First-principles data

Compound & Space group & System & Functional & Remark & Result & observed \\
\hline
WVC2 & #187 & - & LDA & - & electronic DOS in a window of about ±0.2 eV centered on the Fermi energy 0.509 states/eV per atom; ⟨v_F⟩ 4.714 10⁵ m/s & - \\
Ti & #225 & pressure: 4 GPa & PBEsol & - & average volume per atom 16.1 Å³/atom & Ti (P63/mmc) at ambient pressure: volume 17.66 Å³/atom (diffraction) \\
LiScS2 & R-3m & - & LDA & - & theoretical energy gap 1.26 eV & - \\
zinc-blende ZnSe & F-43m & +2.4% biaxial strain in the (001) plane & GW (G0W0 from PBE) & - & theoretical energy gap 2.18 eV & unstrained ZnSe (cubic, F-43m): band gap 2.8 eV \\
marcasite FeS2 & Pnnm & at 15 GPa & PBEsol & - & minimum optical phonon frequency ω_min at the Γ point (imaginary modes negative) 220.9 cm-1; average κ_L at 300 K 109.9 W/m·K; isotropic average of the lattice thermal conductivity tensor at 300 K in the absence of isotopic disorder 120.3 W/m·K & FeS2 (pyrite, Pa-3) at ambient pressure: thermal conductivity 37.9 W/(m K) (273 K) \\
Al3P2Sb & #119 & +1.6% (001) biaxial strain & HSE06@PBE & - & theoretical energy gap 1.67 eV & - \\
wurtzite ZnO & - & -1.5% (0001) biaxial strain & PBEsol & - & bulk modulus B 156 GPa & unstrained ZnO (wurtzite, P63mc): bulk modulus 144 GPa (Voigt average from measured single-crystal stiffnesses) \\
AlB2N2P & #119 & - & PET-MAD-S 1.6 (machine-learned potential) & doubtful & average κ_L at 300 K 46.57 W/m·K; phonon thermal conductivity κ_ph in the plane normal to c at 300 K 53.13 W/m·K; lattice thermal conductivity parallel to c (300 K) 33.45 W/m·K; isotropic average of the lattice thermal conductivity tensor at 300 K in the absence of isotopic disorder 47.82 W/m·K & - \\
bcc Li & - & -2.25% (111) biaxial strain & PBEsol & - & bulk resistivity × MFP, basal plane 9.147 10⁻¹⁶ Ω m²; ρ_0λ along c 9.304 10⁻¹⁶ Ω m²; strain energy 1.699 meV atom⁻¹; direction-averaged in-plane stress σ_ip (positive for tension) -0.693 GPa & - \\
rhombohedral GeTe & - & (11-20)-plane biaxial strain: +3%, cell clamped out of plane & CHGNet 0.3.0 (machine-learned potential) & without LO-TO splitting & highest Γ-point phonon frequency 80 cm-1 & unstrained GeTe (rhombohedral, R3m): highest zone-centre phonon 122 cm⁻¹ (A1 mode, Raman) \\
Ni3N & P6322 & - & r2SCAN & - & electronic DOS in a window of about ±0.2 eV centered on the Fermi energy 0.528 states/eV per atom & - \\
2H-AlN & - & +1.2% (0001) biaxial strain & r2SCAN+D4 & - & theoretical energy gap 4.75 eV & unstrained AlN (hexagonal, P63mc): band gap 5.9 eV (293 K) \\
rocksalt SrSe & #225 & - & PET-OMAD-S (machine-learned potential) & - & average volume per atom 29.7 Å³/atom & volume 30.23 Å³/atom (diffraction) \\
Heusler LiAg2Sn & #225 & - & rev-vdW-DF2 & - & theoretical energy gap 0.00 eV & - \\
AlB2-type MgB2 & P6/mmm & - & PET-OMat-S (machine-learned potential) & without LO-TO splitting & highest Γ-point phonon frequency 686 cm-1 & - \\
MgGeN2 & R3m & - & PBEsol & - & Hill shear modulus 69.97 GPa; polycrystalline Young's modulus (Hill) 179.7 GPa; c11 260.9 GPa; c12 93.27 GPa; c13 59.33 GPa & - \\
In2AlN3 & #44 & in the unit cell of Ga2AlN3 & PBEsol & - & theoretical energy gap 1.25 eV & - \\
InBPSb & #160 & +3% (0001) biaxial strain & PBEsol & - & theoretical energy gap 0.32 eV & - \\
bcc Rb & - & pressure: 6 GPa & PBEsol & - & electron-phonon mass enhancement parameter λ 0.132; mean free path of electrons at 300 K 22.19 nm & - \\
NiTe & #194 & in the unit cell of PdTe & LDA & without LO-TO splitting & highest Γ-point phonon frequency 113 cm-1 & - \\
ScAlIn2 & #123 & - & PBEsol & - & crystal density 6.183 g/cc; average distance from each atom to its closest neighbor 3.057 Å; average distance between Al and its 12 nearest neighbours 3.059 Å; average distance between In and its 12 nearest neighbours 3.059 Å & - \\
alpha-Sn & - & +1.2% (111) biaxial strain & SevenNet-l3i5 (machine-learned potential) & - & strain energy 0.916 meV atom⁻¹; direction-averaged in-plane stress σ_ip (positive for tension) 0.338 GPa & - \\
HfZrCN & #123 & - & PBEsol & - & electron-phonon resistivity at 300 K 12.5 micro-ohm cm & - \\
CaC2 & #139 & pressure: 10 GPa & SCAN & - & theoretical lowest direct bandgap 2.369 eV & - \\
L10 PtZn & P4/mmm & - & PBEsol & - & basal-plane resistivity due to electron-phonon scattering at 300 K 3.640 micro-ohm cm; phonon contribution to the c-axis resistivity at 300 K 2.421 micro-ohm cm; electron-phonon mass enhancement parameter λ 0.151; mean free path of electrons at 300 K 36.51 nm & - \\
WTiN & #160 & - & r2SCAN & - & heat of formation -0.78 eV per atom & - \\
HfZrGeSi & #123 & - & PBEsol & - & bulk modulus B 123 GPa & - \\
K2HF & #123 & - & PET-OMAD-S (machine-learned potential) & - & isotropic aggregate V_S 2.606 km/s; Debye temperature derived from elastic moduli 316.9 K & - \\
bcc Cr & - & pressure: 2 GPa & MEAM (force field) & - & average volume per atom 11.8 Å³/atom & Cr (Im-3m) at ambient pressure: volume 11.99 Å³/atom (diffraction) \\
ScS & P63/mmc & - & PBEsol & - & crystal density 3.684 g/cc; average distance from each atom to its closest neighbor 2.595 Å; lattice parameter a 3.546 Å; c lattice constant 6.375 Å; mean S-site bond distance (CN = 6) 2.595 Å & ScS (Fm-3m): density 3.66 g/cm³ (x-ray) \\
BeZnS2 & #156 & - & PET-MAD-S 1.6 (machine-learned potential) & - & average volume per atom 17.0 Å³/atom & - \\
AgCuAl & F-43m & - & EAM (force field) & - & c11 118.9 GPa; c12 86.05 GPa; c44 -7.25 GPa & - \\